Simulation summary

When the (11-20) surface of AgCrTe2 [R3m] (4.1 Å film) is calculated with GGA-PBE, the largest local magnetic moment (spin contribution) is 3.074 μB.

We ran GLLB-SC on HfSn3C4 [P-43m] and found that its hole eff. mass (directional harmonic avg.) is 0.891 m_e.

We ran GGA-PBEsol on neutral aluminum on the antimony site in InAlNSb [R3m] (28-atom cell, from the pure elements) (remark: doubtful: it includes the strain energy of another functional's geometry) and found that its formation energy is 0.23 eV.

When the MnSe (001) surface [Fm-3m] (13.1 Å film) is calculated with MACE-MPA-0 (machine-learned potential) (remark: not the ground state), the surface energy is 0.22 J/m2.

We ran GGA-PBEsol on Cs6OBrCl3 [R-3c] and found that its elastic stiffness constant C44 is 5.84 GPa, its Γ-point frequency of the computational cell's topmost phonon branch is 224.1 cm^-1, its mixing enthalpy with respect to R-3c Cs6OCl4 and R-3c Cs6OBr4 is 5.763 meV per atom, its Poisson's ratio (Hill) is 0.272, its isotropic aggregate VP is 2.266 km/s and its isotropic aggregate VS is 1.269 km/s.

When a 2D sheet of GeS is calculated with HSEsol, the theoretical electronic band gap is 2.31 eV.

When the NiAl (100) surface [C2/m] (10.7 Å film) is calculated with GGA-PBEsol, the WF is 4.54 eV. As measured, NiAl (CsCl structure (B2), Pm-3m) has a work function of 4.81 eV ((110) face, photoemission low-energy cutoff).

We ran MACE-MPA-0 (machine-learned potential) on FeCl2 [R-3m] (remark: doubtful: it includes the strain energy of another functional's geometry) and found that its heat of formation is -0.82 eV/atom. In the lab, it shows a formation enthalpy of -341.8 kJ/mol (lawrencite, 298 K).

When ZrS [Pmmn] (under +1% of biaxial strain in the (100) plane) is calculated with GGA-PBE, the a is 3.568 Å, the lattice constant b is 3.643 Å and the unit-cell parameter c is 5.591 Å.

We ran DFT-LDA on the neutral selenium vacancy (site 2 of 3) in MoSSe [Cm] (27-atom cell) (remark: doubtful) and found that its theoretical maximum bandgap in the neighbourhood of the Fermi energy is 0.360 eV. As measured, MoSSe (P3m1) has an optical gap of 1.68 eV (film, 1 layer, photoluminescence).

When carbon incorporated on the nitrogen sublattice (site 3 of 4) in ordered Al0.5In0.5N [Cm] (1 in 16) is calculated with r2SCAN meta-GGA, the substitutional energy is 3.75 eV.

We ran GGA-PBE on the AlB2 (11-20) surface [P6/mmm] (6.0 Å film) and found that its WF is 4.77 eV.